First-principles data

When HP3-SiS₂ (under uniaxial strain of -1.5% in the [001] direction) is calculated with PET-MAD-S 1.6 (machine-learned potential), the strain-induced change in total energy is 0.413 meV per atom and the uniaxial tensile stress (negative in compression) is -0.377 GPa.
We ran SevenNet-l3i5 (machine-learned potential) on Zn₃CaMgO₅ (Imm2) and found that its Hill-averaged shear modulus GH is 27.23 GPa, its modulus of elasticity (Hill average) is 75.52 GPa, its Poisson's ratio νH in the Hill approximation is 0.387, its longitudinal wave velocity of the polycrystalline aggregate is 5.895 km/s, its polycrystalline shear wave velocity is 2.534 km/s and its elastic-constant Debye temperature TD is 359.5 K.
When Y3LuCo4 (Cm) is calculated with r2SCAN, the mean nearest-neighbour (NN) distance of yttrium for a coordination number of 7 is 2.941 Å and the mean nearest-neighbour (NN) distance of lutetium for a coordination number of 7 is 2.917 Å.
When InAg₂BS₄ (I4̄) (biaxially strained by +1% in the (001) plane) is calculated with sX-LDA, the computed VBM–CBM gap is 1.95 eV.
We ran AM05 on AlFe (Pm3̄m) and found that its total magnetic moment per atom is 0.35 μB/atom.
Experiment gives Ga2SrO4 (P21/c) a volume of 14.42 Å³/atom (diffraction). When Ga₂SrO₄ (P2₁/m) is calculated with r2SCAN, the mean atomic volume is 12.1 Å^3/atom.
When unstrained Mg2Si (Fm-3m) is measured, the highest zone-centre phonon is 266.9 cm⁻¹ (300 K, infrared-active TO mode). We ran r2SCAN on Mg₂Si (Fm3̄m) (biaxially strained by +1% in the (111) plane) (remark: without LO-TO splitting) and found that its top zone-centre optical mode is 288 1/cm.
When ZrHfS3Te (P3m1) is calculated with rVV10, the density of states within about 0.2 eV of the Fermi energy is 0.261 states/eV per atom, the Hill-averaged shear modulus GH is 17.51 GPa, the modulus of elasticity (Hill average) is 44.98 GPa, the C11 is 104.8 GPa, the C12 is 24.69 GPa and the C13 is 13.72 GPa.
We ran PBEsol on FeCe₃N (Pm3̄m) (remark: not the ground state) and found that its C44 is 14.33 GPa, its maximum spin magnetic moment on a single atom is 2.793 μ_B, its Poisson's ratio νH in the Hill approximation is 0.352, its longitudinal wave velocity of the polycrystalline aggregate is 3.875 km/s, its polycrystalline shear wave velocity is 1.854 km/s and its elastic-constant Debye temperature TD is 225.0 K.
We ran PBEsol on Zn₅MgO₆ (P3̄m1) (external pressure of 3 GPa) and found that its mean atomic volume is 9.5 Å^3/atom.
When IrTa₈ (I4/mmm) (cell parameters taken from V₈Ir) is calculated with SevenNet-l3i5 (machine-learned potential), the lowest zone-centre optic mode frequency (negative when imaginary) is 79.49 1/cm.
We ran PBEsol on Sn₄PbMgS₆ (P2/m) and found that its E_f is -0.62 eV/atom.
When SiSe (Cmc21) is calculated with rev-vdW-DF2, the mean atomic volume is 24.5 Å^3/atom.
We ran TM on Ga₂AlAg₃Au₃Y₃ (Imm2) and found that its computed VBM–CBM gap is 0.00 eV.
When ordered Cd₀.₅Hg₀.₂₅Zn₀.₂₅Se (Cm) (biaxially strained by +1.6% in the (001) plane) is calculated with PBEsol, the lowest zone-centre optic mode frequency (negative when imaginary) is 27.21 1/cm.
When SbAsS₂F₂ (Pmn2₁) is calculated with SevenNet-l3i5+D3(BJ) (machine-learned potential) (remark: doubtful: it relaxed to a cell whose proportions differ from the given one's by over 8%; without LO-TO splitting), the top zone-centre optical mode is 386 1/cm.